First-principles data

crystal, symmetry, system, functional, cell volume per atom [A^3/atom], expt.
barium zirconium tungsten nitride (BaZrWN4), "P-1, #2", -, r²SCAN, 16.5, -
ordered MgSe0.6S0.4, "Cmc21, #36", -, r2SCAN+rVV10, 24.6, -
Ba-Zn-Bi compound Ba3Zn3Bi4, "P21/m, #11", -, r²SCAN, 34.7, -
magnesium ruthenium oxide (Mg3RuO5), "Imma, #74", -, r²SCAN, 10.6, -
FrDy2AlO5, R32, -, r²SCAN, 15.6, -
Fe3SnSi, P4/nmm, -, r²SCAN, 14.6, -
potassium neodymium fluoride (KNdF4), "Pnma, #62", -, r2SCAN0, 14.9, -
Hf2GeN4, Cmmm, -, r²SCAN, 12.2, -
lanthanum yttrium gallium oxide (La2YGaO6), "R-3, #148", -, r²SCAN, 13.5, -
PtSi2As4, "P2/m, #10", -, r2SCAN+rVV10, 21.3, -
alpha-arsenic telluride, "C2/m, #12", -, r2SCAN+rVV10, 29.3, volume = 28.47 Å³/atom (diffraction)
vanadium silicide (V4Si), "P-4m2, #115", -, r²SCAN, 12.9, -
ruthenium dioxide (RuO2), "I41/amd, #141", -, r²SCAN, 12.0, RuO2 (P42/mnm): volume = 10.46 Å³/atom (diffraction)
Ca-Ni compound Ca3Ni4, "P-6m2, #187", -, r²SCAN, 20.1, -
Mn-Cu compound MnCu2, "C2/m, #12", -, r²SCAN, 12.4, -
Al6Ni4BeSiO16, "I-42d, #122", -, r²SCAN, 9.0, -
cobalt scandium vanadium nitride (CoSc2VN4), "P-1, #2", -, r²SCAN, 9.9, -
Co-Ni-Ir-Pt compound Co3NiIr5Pt, "Pm, #6", -, r²SCAN, 13.2, -
BaB5O4, "Pmn21, #31", -, PBEsol, 9.7, -
platinum gold oxide (PtAu2O5), "P21/c, #14", -, r²SCAN, 12.5, -
Nb-V-Fe-Al compound NbVFeAl5, "I4mm, #107", -, r²SCAN, 14.7, -
Fe-Pd compound Fe6Pd, "Cmmm, #65", -, r²SCAN, 12.4, -
W-Mo-Mn compound W2Mo2Mn3, "P6/mmm, #191", -, r²SCAN, 14.2, -
copper indium telluride (CuIn3Te5), "C2, #5", -, r2SCAN+rVV10, 33.0, -
hafnium tin selenide (HfSnSe3), "R3m, #160", -, rev-vdW-DF2, 26.7, -
molybdenum oxide (Mo3O5), "Pnma, #62", spin-unpolarized, r²SCAN, 12.4, -
silver platinum zirconium oxide (Ag2PtZrO5), "P4/mcc, #124", -, r²SCAN, 13.6, -
CaMgAsI, P-3m1, -, HSE06, 31.3, -
gallium titanium iridium oxide (GaTiIrO5), "Cc, #9", -, r2SCAN+U, 10.5, -
V2Ti4Sr4BaKN12, "P4mm, #99", -, r²SCAN, 14.6, -
BaSc2Se4O12, "P-1, #2", -, r2SCAN+rVV10, 15.4, -
lanthanum niobium sulfide (LaNbS4), "I4/mcm, #140", -, r2SCAN+rVV10, 29.6, -